DFT results

| Compound | Space group | System | measured | Method | Remark | Calculated E$_{gap}$ [eV] |
|---|---|---|---|---|---|---|
| CdSc$_{2}$Zr | P4/mmm | +2.25% (001) biaxial strain, out-of-plane dimension fixed | - | GGA-PBEsol | - | 0.00 |
| NiTa$_{2}$Se$_{6}$ | C2/m | at 2 GPa | - | HISS | - | 0.00 |
| AuAg$_{3}$ | Pmm2 | - | - | HSEsol | - | 0.00 |
| La2YIn3S6 | C2/m | - | - | WC | - | 1.27 |
| ordered GaAs$_{0.4}$Sb$_{0.6}$ | I$\bar{4}$m2 | uniaxial strain ∥ [110]: +1.6% | - | HSE | - | 0.68 |
| TaIrCuIn | F$\bar{4}$3m | - | - | SCAN | - | 0.38 |
| Mn2Rh3Ge | P-3m1 | at 6 GPa | - | r2SCAN+rVV10 | - | 0.00 |
| Cs$_{3}$K$_{2}$AuBi$_{2}$ | R$\bar{3}$m | shear strain of +5.4% between the [0001] and [11$\bar{2}$0] directions | - | HSE | - | 0.97 |
| Al$_{5}$P$_{2}$Bi$_{3}$ | Imm2 | - | - | r²SCAN | - | 0.23 |
| BiSb$_{3}$Te$_{6}$ | C2/c | - | BiSb3Te6 (alloy, R-3m): band gap 0.17 eV (FTIR absorption edge) | HSE | - | 0.00 |
| Ir$_{2}$CuZn$_{5}$ | I4/mmm | - | - | vdW-DF3-opt1 | - | 0.00 |
| LaNi$_{2}$S$_{4}$ | I4$_{1}$/a | - | - | HSE | - | 0.00 |
| CsDyO2 | R-3m | on the lattice of RbDyO2 | - | r²SCAN | - | 0.00 |
| famatinite-type Cu$_{3}$SbSe$_{4}$ | - | under uniaxial strain of +2% in the [001] direction, other dimensions fixed | unstrained Cu3SbSe4 (I-42m): band gap 0.31 eV (298 K) | optB88-vdW | - | 0.00 |
| MgCdCu$_{4}$O$_{6}$ | Pmm2 | - | - | rMS-RPBEl | - | 0.00 |
| Sc$_{3}$CoAg$_{2}$ | Cmmm | -1.2% (001) biaxial strain | - | HSE | - | 0.00 |
| NbW$_{4}$Mo$_{5}$ | P4/mmm | uniaxial strain ∥ [001]: +2% | - | r²SCAN | - | 0.00 |
| KAg2SbCl6 | R3 | - | - | HSE | - | 4.11 |
| AgC$_{2}$N$_{3}$ | Pnma | at 4 GPa | - | HSE | - | 4.76 |
| ZrTe | Fm-3m | - | - | HSE | - | 0.00 |
| InB$_{4}$PSb$_{4}$ | I$\bar{4}$ | - | - | r2SCAN0 | - | 1.98 |
| BaPtTeS$_{6}$ | P312 | - | - | GGA-PBEsol | - | 0.45 |
| cubic KTaO$_{3}$ | - | -2% (110) biaxial strain | KTaO3 (Pm-3m): band gap 3.6 eV (n-type) | HSE | - | 3.49 |
| MgCdIn4Se8 | R3m | - | - | HSE | - | 0.52 |
| Hf2SSeTe2 | Pmm2 | at 0.5 GPa | - | HSEsol | - | 0.00 |
| C15 UAl$_{2}$ | - | - | band gap 0 eV (a metal, no gap) | HSE | - | 0.00 |
| W2Mo2CrN5 | P3m1 | at 5 GPa | - | optB88-vdW | - | 0.00 |
| KSrSb | P63/mmc | - | - | HSE | - | 1.04 |
| SbSeO | I4/mmm | - | - | SCAN | doubtful: the gap is so narrow that the bands may be crossed or inverted | 0.12 |
| Y$_{5}$Nb$_{2}$O$_{12}$ | C2/m | -1% (001) biaxial strain | - | r²SCAN | - | 0.00 |
| α-Li$_{3}$N | - | - | band gap 2.18 eV (hexagonal alpha-Li3N, single crystal, optical measurement) | GW (G0W0@PBE) | - | 1.75 |
| C6H11NO2 | Pna21 | at 8 GPa | - | HSE06+D3 | - | 6.31 |